formula & space group & system & functional & theoretical electronic band gap [eV] & measured \\
\hline
Sr$_{2}$ZnN$_{2}$ & I4/mmm & +2% biaxial strain in (100), no Poisson relaxation & HSE06@PBE & 1.59 & - \\
Ga$_{3}$P$_{2}$N & Cc & uniaxially strained by +2% along [100] & HSE06@PBE & 1.83 & - \\
SrTiO3 & R3m & - & HSE06 & 3.39 & SrTiO3 (perovskite, Pm-3m): band gap 3.3 eV \\
Nb$_{2}$CuAl & Pmmm & biaxial ε$_{∥}$ = +1%, (001) plane & LAK & 0.00 & - \\
hexagonal sodium antimonide & - & - & HSE06@PBE & 1.05 & band gap 1.1 eV (hexagonal, n-type photocathode) \\
CuPt-ordered InGaSb$_{2}$ & - & under an applied pressure of 8 GPa & WC & 0.00 & Ga0.5In0.5Sb (alloy, F-43m) at ambient pressure: band gap 0.43 eV \\
brookite titanium dioxide & - & uniaxially strained by -3% along [001], zero transverse strain & GFN1-xTB (tight binding) & 2.06 & unstrained TiO2 (brookite, Pbca): band gap 3.2 eV \\
K4LiGaF8 & C2/m & - & PBE+D4 & 4.67 & - \\
BaSrTi$_{2}$O$_{6}$ (BST50) & R3m & biaxial ε$_{∥}$ = +2%, (0001) plane & HSEsol & 3.64 & Ba0.5Sr0.5TiO3 (alloy, Pm-3m): optical gap 3.2 eV (film, spin-coated at 8000 rpm on Si, annealed at 850 C, Tauc plot from reflectance) \\
NbMoCr$_{2}$N$_{2}$ & P4mm & - & PBE & 0.00 & - \\
AgCuCl$_{2}$ & P3m1 & under an applied pressure of 4 GPa & PBE & 0.44 & - \\
Sb$_{2}$SeTe$_{2}$ & - & ultrathin sheet & PBEsol & 0.59 & - \\
PtSSe & Cm & P3m1 ordering & PBE+D3(BJ) & 0.00 & - \\
TiSiCSn & P3m1 & - & MS2 & 0.00 & - \\
Fe3Co2Pt & P2/m & - & PBEsol & 0.00 & - \\
Sn$_{7}$Si & P3m1 & biaxial ε$_{∥}$ = +0.75%, (10-10) plane & PBEsol & 0.00 & - \\